cubic perovskite CaTiO3 | GW (G₀W₀@PBE) | theoretical band gap: 3.47 eV; vs experiment: CaTiO3 (Pnma): band gap = 3.51 eV (powder, 295 K, UV-vis)
Ge3Si5 [Cm, monoclinic], Ga_Si center (site 3 of 5), substituted fraction x = 1/20 | r²SCAN | theoretical width of the largest electronic gap close to E_F: 0.320 eV | theoretical highest occupied to lowest unoccupied eigenvalue gap: 0.000 eV
Fe2P-type Ni2P, (10-10) facet, 15.1 Å thick film | DFT-LDA (remark: doubtful: it includes the strain energy of another functional's geometry) | γ_surf: 1.68 J m⁻²
YTaC2 [R-3m, rhombohedral] | DFT-LDA | lowest zone-center optical phonon frequency (negative if imaginary): 148.1 cm⁻¹